{"formula": "HfNbTi2O8", "sg": "Cmm2", "case": "+4.5% shear strain between [100] and [001]", "xc": "PBE+U", "remark": "doubtful", "near-Fermi-level density of states (DOS, window half-width ≈ 0.4 eV) [states/eV per atom]": 0.358}
{"formula": "Hf2Zr3O10", "sg": "R-3m", "case": "-3% uniaxial strain along [0001], other dimensions held", "xc": "PBE", "avg. NN distance r_NN [angstrom]": 2.157, "minimum first-shell coordination distance d_min of Hf [angstrom]": 2.139, "longest Hf bond length in the first coordination shell [angstrom]": 2.191}
{"formula": "Fe₇P₆As", "sg": "Cmc2₁", "xc": "PBE", "net spin moment [μB per atom]": 0.00}
{"formula": "Ni2SiAl", "sg": "P4/mmm", "case": "on the lattice of Ni2GaAl", "xc": "LDA (VWN)", "computed band-gap energy [eV]": 0.00}
{"formula": "SnSi₅C₄Ge₂", "sg": "P3m1", "case": "biaxially strained by +3% in the (101̄0) plane, cell otherwise fixed", "xc": "PBE", "near-Fermi-level density of states (DOS, window half-width ≈ 0.4 eV) [states/eV per atom]": 0.186, "average of the two in-plane principal stresses (tension taken as positive) [GPa]": 8.107}
{"formula": "Cd2SeTe", "sg": "R3m", "case": "on the lattice of Hg2SeTe", "xc": "r2SCAN0+SOC", "computed minimum direct band gap [eV]": 1.538}
{"formula": "RuCuAl4", "sg": "P4/nmm", "case": "+2% biaxial strain in the (001) plane, other dimensions held", "xc": "r2SCAN", "near-Fermi-level density of states (DOS, window half-width ≈ 0.4 eV) [states/eV per atom]": 0.398, "E_strain [meV/atom]": 10.21, "average of the two in-plane principal stresses (tension taken as positive) [GPa]": 4.893}
{"formula": "WMoGe₂Si₂", "sg": "Amm2", "xc": "LDA", "volume per atom [A^3/atom]": 14.0}
{"formula": "Na₂H₂OTe", "sg": "Pm", "xc": "LDA", "computed minimum direct band gap [eV]": 1.278}
{"formula": "Rb₂OsBr₆ (rubidium osmium bromide)", "sg": "Fm3̄m", "xc": "r2SCAN", "near-Fermi-level density of states (DOS, window half-width ≈ 0.2 eV) [states/eV per atom]": 0.608, "spin polarization near the Fermi level [%]": -100, "largest atomic spin magnetic moment [μB]": 1.256}
{"formula": "Zr-Ag compound ZrAg₂", "sg": "I4/mmm", "xc": "PBE", "computed band-gap energy [eV]": 0.00}
{"formula": "LuGaAl₂O₆ (lutetium gallium aluminum oxide)", "sg": "R3", "xc": "MACE-MPA-0 (machine-learned potential)", "lowest optical-branch frequency at the BZ center (negative for an imaginary mode) [cm-1]": 145.4}
{"formula": "Al₃InN₄ (aluminum indium nitride)", "sg": "Pm3̄m", "xc": "LDA", "bulk modulus B [GPa]": 248}
{"formula": "GaAl3P2As2", "sg": "Pm", "case": "+2.4% uniaxial strain along [001], other dimensions held", "xc": "PBEsol+SOC", "electron effective mass m* [m_e]": 0.16}
{"formula": "TaNbO₅ (tantalum niobium oxide)", "sg": "P2/m", "case": "uniaxial ε_[010] = -2.25%, ε_⊥ = 0", "xc": "PBEsol", "E_strain [meV/atom]": 4.452, "uniaxial stress σ (positive in tension) [GPa]": -3.327}
{"formula": "ZrPtS₄ (zirconium platinum sulfide)", "sg": "P2/m", "case": "under biaxial strain of +1.6% in the (100) plane", "xc": "PBE+D3(BJ)", "longest Zr bond length in the first coordination shell [angstrom]": 2.567, "out-of-plane strain ε_⊥ for the (100) orientation [%]": -1.363}
{"formula": "SiP₂O₇", "sg": "P6₃/m", "case": "initial space group P63/m", "xc": "revPBE", "computed minimum direct band gap [eV]": 6.198}
{"formula": "Hg₂STe", "sg": "R3m", "case": "-0.75% uniaxial deformation along [112̄0]", "xc": "optB88-vdW", "near-Fermi-level density of states (DOS, window half-width ≈ 0.2 eV) [states/eV per atom]": 0.090, "E_strain [meV/atom]": 0.158, "uniaxial stress σ (positive in tension) [GPa]": -0.215}
{"formula": "BaAg₂SnS₄ (barium silver tin sulfide)", "sg": "I222", "case": "under biaxial strain of -0.5% in the (001) plane", "xc": "SevenNet-l3i5 (machine-learned potential)", "volume per atom [A^3/atom]": 26.1, "experimental value": "unstrained BaAg2SnS4 (I222): volume = 24.78 Å³/atom (diffraction)"}
{"formula": "Mo2RhNiAl4", "sg": "R-3m", "case": "at 12 GPa", "xc": "PBE", "volume per atom [A^3/atom]": 13.3}
{"formula": "Sr2ZrSnO6", "sg": "P4/mbm", "xc": "SevenNet-l3i5 (machine-learned potential)", "remark": "without LO-TO splitting", "highest-frequency Γ mode without LO–TO splitting [cm-1]": 780}
{"formula": "Nb₂CN", "sg": "P4/nmm", "case": "-2.4% uniaxial deformation along [001]", "xc": "PBE", "volume per atom [A^3/atom]": 10.9}
{"formula": "In₂SeS", "sg": "P3̄m1", "xc": "GW (G₀W₀@PBE)", "computed band-gap energy [eV]": 1.16}
{"formula": "Al3P2As", "sg": "P3m1", "xc": "PET-OMat-S (machine-learned potential)", "G_H [GPa]": 44.36, "VRH Young's modulus [GPa]": 111.6, "elastic stiffness coefficient c11 [GPa]": 144.2, "elastic stiffness coefficient c12 [GPa]": 47.47, "elastic stiffness coefficient c13 [GPa]": 38.39, "elastic stiffness coefficient c33 [GPa]": 153.5}